Calculated properties

Within MACE-MPA-0 (machine-learned potential), InGa3P2As2 (Pmm2) (-0.5% biaxial strain in the (001) plane) is found to have a strain energy per atom of 0.359 meV atom⁻¹ and an average in-plane stress (tensile positive) of -0.489 GPa. Cu2Sb (P4/nmm) (under uniaxial strain of -1.5% in the [110] direction, other dimensions fixed) was studied in PET-OMAD-S (machine-learned potential), where its strain energy per atom equals 1.551 meV atom⁻¹ and its σ_uniaxial (tensile > 0) equals -2.164 GPa. Within rev-vdW-DF2, WS2 (R3m) (at 3 GPa) is found to have an atomic volume of 17.0 Å³ per atom. In experiments on WS2 (R3m) at ambient pressure, the volume is 17.74 Å³/atom (diffraction). Within GGA-PBE, HfFe2 (Fd-3m) (nonmagnetic calculation) (remark: doubtful: it includes the strain energy of another functional's geometry) is found to have an E − E_FM (reference started ferromagnetic) of 181.8 meV per Fe atom. Ga3AlP3As (Cm) (+3% uniaxial strain along [010], other dimensions held) was studied in GW (G₀W₀@PBE), where its calculated band-gap energy equals 1.89 eV. Within RPBE, luzonite-type InGa3As4 is found to have a bulk modulus K of 51 GPa. CoHgPb4 (I422) was studied in GGA-PBEsol, where its net magnetic moment μ equals 0.17 μ_B/atom. A 2D sheet of Mo2SSe3 (+3.2% uniaxial strain along the shortest lattice vector) was studied in PET-OMat-S (machine-learned potential), where its strain energy per atom equals 8.910 meV atom⁻¹ and its in-plane uniaxial stress (+ tensile, − compressive) equals 2.766 N/m. Re3B (Cmcm) (under biaxial strain of -0.5% in the (001) plane) was studied in GGA-PBEsol, where its density of states within about 0.2 eV of the Fermi energy equals 0.564 states/eV per atom, its strain energy per atom equals 1.131 meV atom⁻¹ and its average in-plane stress (tensile positive) equals -2.983 GPa. Pt3Zn3SnSb (Pmm2) (-0.75% biaxial strain in the (100) plane) was studied in PET-MAD-S 1.6 (machine-learned potential) (remark: doubtful: it relaxed to a cell whose proportions differ from the given one's by over 8%), where its strain energy per atom equals 0.819 meV atom⁻¹ and its average in-plane stress (tensile positive) equals -0.969 GPa. Al3Te4 (Fd-3m) was studied in GGA-PBEsol, where its atomic volume equals 27.5 Å³ per atom. In3N2As (Imm2) (-1% biaxial strain in the (001) plane) was studied in GGA-PBE, where its density of states within about 0.2 eV of the Fermi energy equals 0.100 states/eV per atom. ferruccite (NaBF4) (Cmcm) (-0.5% biaxial strain in the (100) plane) was studied in GGA-PBEsol, where its strain energy per atom equals 0.218 meV atom⁻¹ and its average in-plane stress (tensile positive) equals -0.311 GPa. Sc2Bi2AsCl (P3m1) (using the Lu2Bi2AsCl cell parameters) was studied in PBE+D3(BJ), where its density of states within about 0.4 eV of the Fermi energy equals 0.774 states/eV per atom. Within LDA, Ga3AlP4 (P-4m2) is found to have a min. optical phonon freq. at Γ (imag. as negative) of 82.28 cm-1. MnFe2CoPd2 (P2/m) (using the MnFe2CoNi2 cell parameters) was studied in GGA-PBE, where its average nearest-neighbor distance equals 2.405 Å and its mean Pd-site bond distance (CN = 13) equals 2.624 Å. Within GGA-PBE, monoclinic K2SnCl6 is found to have a calculated minimum direct band gap of 2.855 eV. Pr3ZnC (Pm-3m) was studied in SevenNet-l3i5 (machine-learned potential), where its atomic volume equals 27.0 Å³ per atom. Within PET-MAD-S 1.6 (machine-learned potential), hexagonal NbSi2 is found to have a bulk modulus K of 162 GPa. Experiment gives it a bulk modulus of 191.5 GPa (single crystal, resonant ultrasound spectroscopy). Pb2SnHfO6 (R3m) was studied in GGA-PBE, where its m_e* equals 0.36 m0. IrCu3Al8 (C222) (under biaxial strain of +2% in the (001) plane) was studied in GGA-PBE (remark: doubtful), where its strain energy per atom equals 6.545 meV atom⁻¹. iridarsenite (IrAs2) was studied in GGA-PBEsol, where its formation energy per atom equals -0.50 eV per atom. CdMnO2 (R-3m) was studied in SevenNet-l3i5 (machine-learned potential), where its atomic volume equals 12.5 Å³ per atom. SrCaHf2O6 (I-42m) was studied in GGA-PBEsol, where its m_e* equals 0.80 m0. Within revPBE+D3(BJ), cubic Ag2O (Pn-3m) (under biaxial strain of +1.6% in the (110) plane) (remark: doubtful: so small a gap may close between the k-points) is found to have a calculated band-gap energy of 0.04 eV. Measurements on unstrained Ag2O (Pn-3m) find a band gap of 1.2 eV. Within PET-OMat-S (machine-learned potential), KSnH3 (Pm-3m) is found to have a formation energy per atom of 0.09 eV per atom. LiInSeTe (P3m1) was studied in GGA-PBE, where its formation energy per atom equals -0.63 eV per atom. Within GGA-PBEsol, ScGa3Al2As6 (P3m1) is found to have a mass density of 4.455 g/cm³, an average nearest-neighbor distance of 2.468 Å, a lattice parameter along the a axis of 4.021 Å, a length of lattice vector c of 20.17 Å and a mean As-site bond distance (CN = 4) of 2.484 Å. Within GGA-PBEsol, Fe4CoPd5 (P4/mmm) is found to have a density of states within about 0.2 eV of the Fermi energy of 0.766 states/eV per atom, a spin polarization near E_F of -62.22 % and a highest spin magnetic moment among all atomic sites of 2.907 μB. LuYO3 (P3m1) (at 10 GPa) was studied in GGA-PBEsol, where its atomic volume equals 12.0 Å³ per atom. NiPS3 (C2/m) (under biaxial strain of +1.5% in the (001) plane) was studied in rVV10, where its highest spin magnetic moment among all atomic sites equals 1.193 μB, its strain energy per atom equals 4.402 meV atom⁻¹ and its average in-plane stress (tensile positive) equals 2.425 GPa. When unstrained NiPS3 (monoclinic layered honeycomb, C2/m) is measured, the ordered moment is 1.05 μB (for Ni, quoted from earlier experiment). Mg4GeSiO8 (P3m1) (-1.5% biaxial strain in the (0001) plane) was studied in LDA, where its strain energy per atom equals 3.628 meV atom⁻¹ and its average in-plane stress (tensile positive) equals -3.785 GPa.